DFT results

r2SCAN gives AgCdSb₂O₇ [Imma, no. 74] a heat of formation of -1.3 eV per atom.
r2SCAN gives the (100) surface of Rh3InC [Pm-3m] (remark: on the RhIn side of (100), nearest to Rh) a r2SCAN final-state (FS) energy of H₂ split into neighbouring adsorbates of -0.49 eV.
r2SCAN gives WNiP [Pnma, no. 62] a heat of formation of -0.3 eV per atom.
HSE06 gives Ba5W2O11 [Immm] a computed smallest direct gap of 4.04 eV.
DD-RSH-CAM, with the vacuum from r2SCAN+rVV10 gives the (01-12) surface of NaN3 [R-3m] an IP (DD-RSH-CAM, most stable surface) of 7.43 eV and a depth of the DD-RSH-CAM conduction band minimum below the vacuum level of -0.67 eV.
PBE gives the Σ = 5 (310) CSL boundary in Au with Hf and O segregants an E_GB of -1.85 J/m2, an ideal work of adhesion of 1.27 J/m2, a segregation energy of the most weakly bound solute of -3.06 eV and an excess volume per GB area ΔV/A of 1.52 angstrom.
r2SCAN+D4 gives Cu₂SO₄ [Fddd, no. 70] a volume per atom of 12 Å³/atom.
PBE predicts that scheelite-type CaWO₄ has a volume per atom of 14 Å³/atom. When it is measured, the volume is 13.03 Å³/atom (diffraction).
VASP (PBEsol with hybrid band edges) gives 600 °C-annealed BP with a BAs content of 35% and silicon doping of 10^17.45 cm⁻³ (growth conditions: 700 °C, anion share 0, 10^−1 bar hydrogen) a log10 of the free hole concentration p in cm⁻³ of 17.33, an acceptor ionization energy E_A of 0.0698 eV, a log10(compensating charge concentration [cm^-3]) of 14.1 and a chemical-potential supersaturation of -0.161 eV.
r2SCAN predicts that Cs₂MgF₄ [Pnma, no. 62] has a volume per atom of 22 Å³/atom.
PET-MAD, by classical dynamics gives PbThTe3 [Pnma] (element: Pb, temperature: 800, vacancies: 2) (remark: an upper limit) a log10 Pb self-diffusivity (or upper limit) in MD simulations with a universal machine-learned force field at T = 800 K and 2% Pb-site vacancy concentration of -8.02 cm²/s.
PBE predicts that RaPd₂ [Fd-3m, no. 227] has a computed electronic band gap of 0.0 eV.
PBE predicts that CrB-type VB(010) surface [Cmcm, no. 63] has a work function of 3.8 eV.
r2SCAN predicts that L12 ScIr3 [Pm-3m] has a volume per atom of 15 Å³/atom.
G0W0 with spin-orbit coupling gives Pb₂(SO₃)(SO₄) [Pm, no. 6] a computed electronic band gap of 5.4 eV.
HSE06 predicts that BaYbSbH [P4/nmm, no. 129] has a computed electronic band gap of 0.7 eV.
r2SCAN+rVV10 gives Pd₃H₄(111) surface [Fm-3m, no. 225] a specific surface energy of 1.0 J/m2.
r2SCAN+rVV10 predicts that Tl₂Ag₂SiS₄(001) surface [Ibam, no. 72] has a semilocal ionisation potential IP = E_vac − E_V of 4.51 eV and a semi-local DFT electron affinity (EA) of 2.71 eV.
r2SCAN+rVV10, averaged at 300 K gives PbCd₂F₆ [P-31m, no. 162] an average hole effective mass of 1.36 m₀.
r2SCAN+D4 gives ThTeCl2 [P21/m] a net spin moment of 0.0 μB/atom.
CCSD(T) embedded in MP2 predicts that CH₃NH₂ at a Ge–Si heterodimer on −3%-strained Si(100) has a BE of the undissociated molecule of 1.24 eV, an energy barrier for H migration of 1.00 eV, an E_b (dissociated molecule) of 2.02 eV and an exothermicity of the dissociation step of 0.780 eV.
r2SCAN predicts that YPtGa [Pnma, no. 62] has a crystal density of 10.07 g/cm3, an energy above the lowest-energy combination of other phases of -74 meV per atom, a cohesive energy of 5.42 eV per atom and a D(E_F) of 0.52 per eV per atom.
Our DFT code (r2SCAN) gives SnSe–SnS alloy (35% SnS) doped with Na to 10^19.9 cm⁻³ and grown at 700 °C at anion share 1 (remark: in holes, at the solubility limit) a log10 of the maximum achievable doping in cm⁻³ of 20.70.
r2SCAN gives Mg₃PdPt₄(201) surface [Pbam, no. 55] a work function of 4.5 eV.
VASP (mBJ) predicts that a WZ-SiC layer (thickness d = 20 µm, doping N = 2 × 10¹⁵ cm⁻³) has a breakdown voltage V_B of 2570 V and a hole ionization threshold of 4.67 eV.
r2SCAN+rVV10 predicts that Na₂TaIrSb₂(001) surface [P-4m2, no. 115] has a specific surface energy of 0.3 J/m2.
r2SCAN gives NiAl [P2₁3, no. 198] a volume per atom of 12 Å³/atom. Experiment gives NiAl (Pm-3m) a volume of 11.96 Å³/atom (diffraction).
r2SCAN predicts that YCu3As2 [P-3m1] has a net spin moment of 0.0 μB/atom.
r2SCAN gives xenotime YPO₄ a crystal density of 4.25 g/cm3, an energy above the lowest-energy combination of other phases of -193 meV per atom and a cohesive energy of 6.45 eV per atom. When it is measured, the density is 4.307 g/cm³ (xenotime (zircon type), 299 K, X-ray density, X-ray diffraction).
r2SCAN hyperfine tensor predicts that the +1 charge state of ClV with one tin atom in a back position in 3C-SiC strained by (−2, −2, −2)% has a dipolar hf parameter b (¹³C, C1) of 23.8 MHz.
HSE06 predicts that ZnRh₂Se₄ [Fd-3m, no. 227] has a computed smallest direct gap of 1.50 eV.
r2SCAN predicts that fcc YH₂ has a crystal density of 4.29 g/cm3, a cohesive energy of 3.73 eV per atom and a D(E_F) of 0.216 per eV per atom. In the lab, it shows a density of 4.293 g/cm³ (X-ray).